DFT results

When cubic barium fluoride is calculated with SevenNet-0 (machine-learned potential), the volume is 20.6 Å³/atom. Experimentally, it has a volume of 19.86 Å³/atom (diffraction).

When alpha-lithium gallate (11-20) [R-3m, rhombohedral] (8.7 Å thick film) is calculated with PBEsol (remark: doubtful: it includes the strain energy of another functional's geometry), the surface energy is 1.90 J/m2.

We ran rSCAN on a substitutional Hf dopant (Hf_Zr) in hexagonal close-packed zirconium (on 1 of 36 sublattice sites) and found that its density of states within about 0.4 eV of the Fermi level is 0.963 states/eV per atom.

We ran PBE on HZO (001) [P2_1/c, monoclinic] (5.4 Å thick film) and found that its mean distance to the nearest neighbour is 1.972 Å, its distance between the film's outermost nuclei is 4.287 Å and its shortest distance between two atoms is 1.951 Å.

We ran rev-vdW-DF2 on substitutional Cr on the Mo site (Cr_Mo) (site 1 of 3) in WMo3SSe7 [P3m1, trigonal] (on 1 of 9 sublattice sites) (remark: doubtful) and found that its calculated widest gap near the Fermi level is 0.237 eV and its calculated gap between filled and empty levels is 0.237 eV.

We ran HSE06 on a sheet of MoTeSe and found that its calculated band gap is 0.00 eV.

When Ni2GeSi (100) [Pmn2_1, orthorhombic] (6.7 Å thick film) is calculated with PBE (remark: doubtful: it includes the strain energy of another functional's geometry), the surface energy is 1.63 J/m2.

We ran SCAN on substitutional B on the C site (B_C) (site 1 of 6) in GeSi3C3Sn [Pm, monoclinic] (8.33% B substitution) and found that its density of states within about 0.4 eV of the Fermi level is 0.061 states/eV per atom.

When a sheet of hafnium tritelluride [P2_1/m, monoclinic] (3-layer stack) is calculated with PBE+D3(BJ) (remark: doubtful), the cleavage energy is 0.80 J/m2.

We ran PBE on a neutral Mn vacancy (V_Mn) in manganese sulfide [I-4m2, tetragonal] ((001)-oriented, in-plane biaxial strain of +2%, supercell size 32 atoms) (remark: doubtful: the moment doesn't fit the electron count, so bands are partly filled on this k-mesh) and found that its net spin moment of the cell is 3.407 μB and its largest spin moment on one atom is 4.031 μB.

When neutral Nb on the Te site (Nb_Te) (next to 3 W) in niobium tungsten telluride (NbWTe4) [P-6m2, hexagonal] (pure-element reservoirs, 24-atom supercell) is calculated with rev-vdW-DF2, the defect formation energy is 2.73 eV.

When neutral Ag on the S site (Ag_S) in silver sulfide [Cmcm, orthorhombic] ((001) biaxial strain ε = -1%, 24-atom cell, S-rich limit) is calculated with MACE-MPA-0 (machine-learned potential), the defect formation energy is 1.07 eV.

When a (110) film of lead tin telluride (PbSnTe2) (approx. thickness: 10 Å, orientation: {100} (parent cubic basis)) is calculated with r2SCAN, the ionization energy is 4.05 eV.

We ran revPBE on Zn2PI (11-20) [R3m, rhombohedral] (4.0 Å thick film) and found that its ionization energy is 5.69 eV.

When substitutional Ga on the Si site (Ga_Si) in Mg2TiSiO6 [R3, rhombohedral] (on 1 of 4 sublattice sites) is calculated with PBEsol, the lattice constant a is 4.984 Å, the lattice constant c is 13.27 Å, the mean distance from the doped site to its 6 nearest neighbours is 1.973 Å and the change in volume per atom is 2.460 %.

When rutile vanadium dioxide (100) (9.2 Å thick film) is calculated with PBE, the work function is 5.80 eV. In experiments on VO2 (P21/c), the work function is 4.81 eV.